Simulation summary

- Cu3Se2 (R32), P = 16 GPa: PET-MAD-S 1.6 (machine-learned potential) mean atomic volume 14 A^3/atom [expt.: Cu3Se2 (P-421m) at ambient pressure: volume 17.54 Å³/atom (diffraction)]
- SbSeO (I4/mmm): mBEEF mean atomic volume 19 A^3/atom
- MnGeTe3 (R-3), spin polarisation off: rev-vdW-DF2 mean atomic volume 25 A^3/atom
- ZnMg2CdS4 (P3m1), ordered, space group P3m1, 10% unlike pairs: DFT-HSE06 mean atomic volume 23 A^3/atom
- Ge7Si2C (R3m), P = 6 GPa: PET-MAD-S 1.6 (machine-learned potential) mean atomic volume 19 A^3/atom
- Ga2W3Nb3 (R32): DFT-r2SCAN mean atomic volume 16 A^3/atom
- TiZrBa2N4 (P4mm): PET-MAD-S 1.6 (machine-learned potential) mean atomic volume 17 A^3/atom
- Cd5S2Se3 (I4/mmm), under uniaxial strain of -2.4% in the [001] direction: DFT-PBEsol mean atomic volume 21 A^3/atom